DFT results

formula  space group  system  measured  method  ionization energy [eV]
orthorhombic BaLaAuS3  Cmcm, orthorhombic  (130) surface  -  r2SCAN+rVV10  4.36
orthorhombic F (elemental fluorine)  Cmce, orthorhombic  (100) surface  -  r2SCAN+rVV10  9.82
orthorhombic Ca4AsCl5  Cmmm, orthorhombic  (010) surface  -  DFT-r2SCAN  4.14
chalcopyrite ZnSiP2  I-42d  (110) surface  -  DFT-r2SCAN  5.79
Ba2OBr2  Ibam  (010) surface  -  DFT-r2SCAN  5.27
hexagonal KGeP  P63mc, hexagonal  (21-30) surface  -  DFT-r2SCAN  2.79
hexagonal gadolinium indate  -  (11-20) surface  -  DFT-r2SCAN  5.86
ilmenite-type NiMnO3  -  (0001) surface  -  r2SCAN+U  5.78
orthorhombic CuPS  Pbcn, orthorhombic  (100) surface  -  DFT-r2SCAN  4.63
Ag2PdP2O7  C2/c  (110) surface  -  r2SCAN+rVV10  7.37
α-manganese monotelluride  P63/mmc, hexagonal  (20-23) surface  MnTe (P63mc): ionisation energy 5 eV (film, UPS work function plus XPS valence-band maximum)  DFT-r2SCAN  4.81
cubic Cs3SbS3  P213, cubic  (100) surface  -  r2SCAN+rVV10  3.71
trigonal Ca2MnF6  P-3m1, trigonal  (0001) surface  -  r2SCAN+U  6.55
rhombohedral MgSn(BO3)2  R-3, rhombohedral  (10-14) surface  -  DFT-r2SCAN  7.14
Sr3Al3N5  P-1  (10-1) surface  -  DFT-r2SCAN  2.52
YP5  P21/m  (100) surface  -  DFT-r2SCAN  4.47
Ni2Ta8O15  C2/c  (20-1) surface  -  DFT-r2SCAN  4.06
monoclinic ordered MgSiAs1.5P0.5  C2, monoclinic  (30-1) surface  -  DFT-r2SCAN  5.40
monoclinic InTeSe  P21/c, monoclinic  (100) surface  -  r2SCAN+rVV10  5.53
orthorhombic silicon(IV) selenide  -  (110) surface  -  r2SCAN+rVV10  5.90
antiperovskite Sr3PN  Pm-3m, cubic  (110) surface  -  r2SCAN+rVV10  1.77
orthorhombic Sr2MgP2  Cmc21, orthorhombic  (130) surface  -  r2SCAN+rVV10  3.40
Sr3(BO3)2  R-3c  (0001) surface  -  DFT-r2SCAN  4.74
hexagonal NaBr (sodium bromide)  P63/mmc, hexagonal  (0001) surface  -  DFT-r2SCAN  6.76
As2Te2S  C2/m  (100) surface  -  r2SCAN+rVV10  5.14
orthorhombic distrontium silicide  Pnma, orthorhombic  (001) surface  -  DFT-r2SCAN  2.47
breyite (monocalcium silicate)  -  (001) surface  -  DFT-r2SCAN  6.59
Li8TiO6  R-3  (0001) surface  -  DFT-r2SCAN  3.92
antifluorite dilithium telluride  -  (111) surface  -  DFT-r2SCAN  4.72
trigonal Mg2VO3  P-3m1, trigonal  (10-12) surface  -  r2SCAN+U  2.24
Ba5Ru2O10  P63/mmc  (11-20) surface  -  DFT-r2SCAN  4.31
CsMgI3  P63/mmc  (10-10) surface  -  r2SCAN+rVV10  5.52